rev-vdW-DF2 run on Ge3Si5C5Sn3 in #156, uniaxially strained by +1% along [1-100] finished: mean ε_trans = -0.268 %
r2SCAN run on tungsten molybdenum sulfide WMo3S8, sheet, uniaxial strain of +4.5% parallel to the shortest primitive vector, no Poisson relaxation finished: me* = 0.36 m0
GW (G₀W₀@PBE) run on zinc oxide ZnO, +3% biaxial strain parallel to (0001), zero out-of-plane strain finished: theoretical Eg = 1.88 eV; vs experiment: unstrained ZnO (P63mc): band gap 3.34 eV
r2SCAN run on B2 ScRu in #221 finished: ΔEf = -0.57 eV atom⁻¹; vs experiment: formation enthalpy -89 kJ/mol, or -0.461 eV per atom (give or take 0.023, by direct synthesis calorimetry)
r2SCAN run on platinum boride PtB in #194 finished: mean atomic volume = 11.3 Å³/atom; vs experiment: volume 9.91 Å³/atom (diffraction)
PBE run on V9GaGeSi in Pmm2 finished: largest on-site spin moment = 0.140 Bohr magnetons
PBEsol run on Ba2OFCl in #67 finished: me* = 0.49 m0
PBE run on CrFeZnTl in P4mm (remark: not the ground state) finished: avg. Fermi velocity vF = 2.358 10⁵ m/s, largest on-site spin moment = 3.072 Bohr magnetons
PET-OMat-S (machine-learned potential) run on MgNb3 intermetallic in #223, +2% biaxial strain parallel to (001) finished: mean atomic volume = 18.9 Å³/atom
LDA run on magnesium cadmium telluride Mg3CdTe4 in #215 finished: VRH Poisson's ratio = 0.358, isotropic aggregate VP = 3.656 km s⁻¹, aggregate shear-wave velocity VS = 1.721 km s⁻¹, elastic Debye temperature θD = 179.9 K
LDA run on hcp Nb finished: density of states N(E) averaged over approximately EF ± 0.2 eV = 1.299 states/eV per atom, avg. Fermi velocity vF = 5.232 10⁵ m/s
PBEsol run on Sb2SeTe2, sheet finished: softest optical mode frequency at q = 0 (negative if unstable) = 50.55 cm-1